Calculated properties

We ran SCAN+rVV10 on Hf2V3Co (R-3m) (remark: doubtful: it includes the strain energy of another functional's geometry) and found that its ΔH<sub>f</sub> is -0.18 eV/atom.
When Cu2SiTe3 (Imm2) (at 2 GPa) is calculated with r²SCAN+rVV10+SOC, the DOS within ~0.2 eV of E<sub>F</sub> is 0.109 states/eV per atom.
We ran SCAN on chalcopyrite CuAlSe<sub>2</sub> (I-42d, #122) and found that its calculated bandgap is 1.48 eV. As measured, it has a band gap of 2.7 eV (chalcopyrite, direct).
When cubic MgPd<sub>2</sub>Ag (F-43m, #216) is calculated with optB88-vdW (remark: without LO-TO splitting), the highest-frequency Γ mode without LO–TO splitting is 249 cm-1.
When tetragonal Gd<sub>3</sub>O<sub>2</sub>F<sub>4</sub> (I4/mmm, #139) is calculated with SevenNet-0 (machine-learned potential) (remark: without LO-TO splitting), the highest-frequency Γ mode without LO–TO splitting is 421 cm-1.
We ran rVV10 on monoclinic Nb<sub>2</sub>Sn<sub>3</sub>Te<sub>10</sub> (C2/m, #12) and found that its ΔH<sub>f</sub> is -0.19 eV/atom.
When trigonal SnSi<sub>5</sub>C<sub>3</sub>Ge<sub>3</sub> (P3m1, #156) is calculated with PET-MAD-S 1.6 (machine-learned potential), the ΔH<sub>f</sub> is 0.28 eV/atom.
We ran rev-vdW-DF2 on hexagonal W<sub>2</sub>MoSe<sub>6</sub> (P-6m2, #187) (+0.75% (0001) biaxial strain) and found that its average volume per atom is 21.4 Å3/atom.
We ran HSE06 on rhombohedral Ge<sub>3</sub>Sb<sub>2</sub>Se<sub>3</sub>Te<sub>3</sub> (R3m, #160) and found that its DOS within ~0.4 eV of E<sub>F</sub> is 0.156 states/eV per atom.
When tetragonal MoPt<sub>7</sub> (I4/mmm, #139) is calculated with r2SCAN, the ΔH<sub>f</sub> is -0.16 eV/atom.
We ran OFR2 on monoclinic KS<sub>8</sub> (C2/m, #12) (at a pressure of 1.5 GPa) and found that its calculated bandgap is 0.00 eV.
We ran optB86b-vdW on tetragonal Au<sub>3</sub>In (I4/mmm, #139) and found that its average volume per atom is 18.4 Å3/atom. When Au3In (Pmmn) is measured, the volume is 17.98 Å³/atom (diffraction).
We ran PBEsol on Gd6CoTe2 (P-62m) (-3% uniaxial strain along [0001], other dimensions held) and found that its magnetic moment is 4.94 μB/atom.
We ran HSE06 on rhombohedral CaReF<sub>6</sub> (R-3, #148) and found that its maximum spin magnetic moment on a single atom is 2.698 Bohr magnetons and its median optical transition energy is 13.62 eV.
When triclinic MnTiF<sub>6</sub> (P-1, #2) (biaxially strained by -3% in the (010) plane, cell otherwise fixed) is calculated with PET-OMat-S (machine-learned potential), the energy difference ΔE with respect to the unstrained lattice is 4.999 meV atom⁻¹ and the average in-plane stress (σ<sub>xx</sub> + σ<sub>yy</sub>)/2 (tensile > 0) is -1.898 GPa.
We ran HSE06 on N-Nb2O5 (C2/m) and found that its calculated minimum direct band gap is 3.606 eV. As measured, Nb2O5 (orthorhombic, Pbam) has a band gap of 3.5 eV.
We ran PET-OMat-S (machine-learned potential) on tetragonal Sr<sub>2</sub>CoPt<sub>3</sub>Si<sub>4</sub> (P-4m2, #115) and found that its C<sub>44</sub> is 59.21 GPa, its Poisson's ratio from the Hill-averaged bulk and shear moduli is 0.326, its longitudinal wave velocity of the polycrystalline aggregate is 4.400 km/s, its aggregate shear-wave velocity V<sub>S</sub> is 2.234 km/s and its θ<sub>D</sub> from elastic constants is 283.9 K.
We ran PBEsol on tetragonal RbCl<sub>2</sub> (I4/mmm, #139) and found that its hole eff. mass (directional harmonic avg.) is 1.164 m₀.
We ran CHGNet 0.3.0 (machine-learned potential) on trigonal MgCd<sub>2</sub>F<sub>6</sub> (P-31m, #162) (using the MgZn<sub>2</sub>F<sub>6</sub> cell parameters) and found that its arithmetic mean of the Voigt and Reuss shear moduli is 17.42 GPa, its Young's modulus (Voigt–Reuss–Hill average) is 50.17 GPa, its C<sub>11</sub> is 177.3 GPa, its C<sub>12</sub> is 152.8 GPa, its C<sub>13</sub> is 134.7 GPa and its C<sub>33</sub> is 131.2 GPa.
When TaAg2Cu (P4/mmm) is calculated with r2SCAN, the DOS within ~0.2 eV of E<sub>F</sub> is 0.524 states/eV per atom and the average electron speed at the Fermi level is 5.628 10⁵ m/s.
We ran PET-OMat-S (machine-learned potential) on NiIrCu6 (P4/mmm) and found that its arithmetic mean of the Voigt and Reuss shear moduli is 52.09 GPa, its Young's modulus (Voigt–Reuss–Hill average) is 142.0 GPa, its C<sub>11</sub> is 277.7 GPa, its C<sub>12</sub> is 86.16 GPa, its C<sub>13</sub> is 159.5 GPa and its C<sub>33</sub> is 188.0 GPa.
We ran PBEsol on cubic WNi<sub>7</sub> (Fm-3m, #225) (remark: doubtful) and found that its incompressibility is 245 GPa.
We ran N12-SX on Cs2FeBrF6 (I4/mmm) (spins alternating (001) planes) and found that its magnetic moment is 0.00 μB/atom.
When orthorhombic Ru<sub>3</sub>Ir<sub>2</sub>PdNi<sub>6</sub> (Pmm2, #25) is calculated with HSEsol, the calculated bandgap is 0.00 eV.